DFT results

Task: estimate the SCAN result for CdPbSSe [P3m1] (-1% uniaxial deformation along [11-20]) (remark: doubtful).
Answer: electron effective mass 0.28 m₀

Q: What does GGA-PBEsol give for Al$_3$InP$_4$ [P-43m] (under biaxial strain of -0.5% in the (001) plane)?
A: The V/N is 21 A^3/atom.

Task: estimate the GGA-PBEsol result for vacancy-ordered double perovskite cesium platinum iodide (under biaxial strain of +1.2% in the (001) plane).
Answer: V/N 40 A^3/atom
In experiments on unstrained Cs2PtI6 (Fm-3m), the volume is 38.59 Å³/atom (diffraction).

Q: What does r²SCAN give for As$_2$In$_4$PSb [Pm] (remark: doubtful: it includes the strain energy of another functional's geometry)?
A: The heat of formation is -0.3 eV atom⁻¹.

Task: estimate the AM05 result for In3GaP4 [Cm].
Answer: theoretical bandgap energy 0.5 eV
In the lab, In0.75Ga0.25P (P63mc) shows a band gap of 1.6 eV (nanostructure, 10 K, photoluminescence assigned to band-to-band emission).

Q: What does LDA give for CNbV [P2/m]?
A: The heat of formation is -0.5 eV atom⁻¹.

Q: What does GGA-PBE give for niobium pentoxide [Cmmm] (-1% uniaxial deformation along [001])?
A: The hole effective mass (harmonic mean over directions) is 2.016 m₀.

Q: What does HSE06@PBE give for monoclinic HfO2 [P21/c] (at 9 GPa)?
A: The theoretical minimum direct band gap is 6.417 eV.
Measurements on HfO2 (monoclinic, P21/c) at ambient pressure find a smallest direct gap of 5.61 eV (powder, 300 K, diffuse reflectance).

Task: estimate the GW (G0W0 from PBE) result for HfSiO4 [Cmmm] (at 5 GPa).
Answer: theoretical bandgap energy 3.8 eV
Measurements on HfSiO4 (amorphous) at ambient pressure find a band gap of 6.0 eV.

Q: What does SevenNet-l3i5 (machine-learned potential) give for Ag$_4$In$_6$Rb [P-6m2]?
A: The heat of formation is -0.1 eV atom⁻¹.

Q: What does GGA-PBEsol give for Mn$_2$SSe [P3m1] (remark: not the ground state)?
A: The net spin moment is 2.4 μB/atom.

Q: What does optB88-vdW give for SSeW [R3m] (remark: without LO-TO splitting)?
A: The ω$_{max}$(Γ) is 405 cm^-1.
Experimentally, SSeW (Janus 2H-type monolayer, P3m1) has a highest zone-centre phonon of 420 cm⁻¹ (monolayer, 298 K, Raman).

Q: What does GGA-PBE give for CrNbP$_8$ [C2]?
A: The theoretical bandgap energy is 0.0 eV.

Q: What does vdW-DF-C09 give for rhombohedral antimony [R-3m] (under biaxial strain of -3% in the (10-10) plane) (remark: doubtful: this method may have relaxed the cell to another structure than the given one)?
A: The V/N is 31 A^3/atom.
In the lab, unstrained Sb (R-3m) shows a volume of 30.21 Å³/atom (299 K, diffraction).

Task: estimate the GGA-PBEsol result for AuPdSn$_8$ [C222].
Answer: heat of formation -0.2 eV atom⁻¹

Task: estimate the GGA-PBE result for Ge$_3$MgO$_6$Zn$_2$ [P3m1].
Answer: calculated density 4.137 g/cm^3, average distance from each atom to its closest neighbor 2.000 angstrom, unit-cell edge length a 3.295 angstrom, lattice parameter c 20.02 angstrom and ⟨d$_{NN}$⟩ (Ge site, 4-fold coordination) 2.382 angstrom